According to HSE06, Al4 As3 Cu1 Se1 Te1 in No. 44 has a calculated band gap of 1.4 eV.

At the r²SCAN+rVV10 level, Na1 Te2 Tl1 in No. 122 shows an incompressibility of 18 GPa.

At the HSE06 level, Cs2 Sn1 Zn1 in No. 63 shows a magnetic moment per atom of 0.0 μ_B/atom.

At the r²SCAN level, the (010) surface of CsGaOCl2 in Pbcm shows an ionization potential (IP) of 6.6 eV.

At the HSE06+D3 level, GeS$_{2}$ (germanium disulphide) in No. 164 shows an E$_{f}$ of -0.3 eV/atom. Experimentally, GeS2 (P21/c) has a formation enthalpy of -125 kJ/mol (at 298 K, by fluorine bomb calorimetry).

According to ensemble Monte Carlo (on r²SCAN's valleys corrected by HSE06), HP3-silicon(IV) sulfide has a percentage fall in electron velocity from its maximum on doubling the field of 16 %, an electron peak velocity v$_{peak}$ of 1.27 10⁷ cm/s, an applied field needed to bring electrons to 90% of their highest drift velocity of 110 kV/cm, a Monte Carlo electron mobility along the field of 210 cm² V⁻¹ s⁻¹, an average carrier energy for electrons under a 100 kV/cm applied field of 0.076 eV and an average electron velocity over the first 50 nm at 100 kV/cm of 1.04 10⁷ cm/s.

At the r²SCAN+U level, Au1 Co2 Cu1 O4 in No. 187 (temperature: 300) shows a c-axis lattice thermal conductivity at 300 K from the Boltzmann transport equation with r2SCAN+U of 34.84 W/(m K).

According to r²SCAN, Mn1 N2 Ti1 in No. 122 has an E$_{f}$ of -1.2 eV/atom.